Calculations on Bi₂ITe [R-3m] with r2SCAN+D3(BJ) yield a volume of 38.3 Å³ per atom. Calculations on purple plague (AuAl2) [Fm-3m] with GGA-PBEsol yield a volume of 18.0 Å³ per atom. In experiments on AuAl2 (Fm-3m), the volume is 18.00 Å³/atom (diffraction). Calculations on O₈Si₃Sr₂ [C2/m] with r²SCAN yield a volume of 11.3 Å³ per atom. With GGA-PBEsol, we obtain for Au₂CuSn [Fm-3m] (P = 6 GPa) a volume of 16.5 Å³ per atom. Calculations on AgBiIn₆ [P4/mmm] with r2SCAN+SOC yield a volume of 25.9 Å³ per atom. Calculations on MoZrTi2O8 [P422] (at 1.5 GPa) with GGA-PBEsol yield a volume of 10.0 Å³ per atom. Calculations on Ag₄Be₂GeS₈Si [Amm2] with r²SCAN yield a volume of 19.4 Å³ per atom. With r²SCAN, we obtain for Ti3RuPt2Si3 [P3m1] a volume of 16.9 Å³ per atom.